{"compound": "RhTe2", "space_group": "Pnnm", "method": "DFT-PBEsol", "volume per atom [Å³ per atom]": 23.4, "experiment": "RhTe2 (Pa-3): volume = 22.27 Å³/atom (diffraction)"}
{"compound": "w-BN", "space_group": "P63mc", "system": "+1.5% biaxial strain in the (10-10) plane, other dimensions held", "method": "DFT-PBEsol", "elastic strain energy [meV atom⁻¹]": 8.347, "average in-plane normal stress (+ tensile, − compressive) [GPa]": 14.85}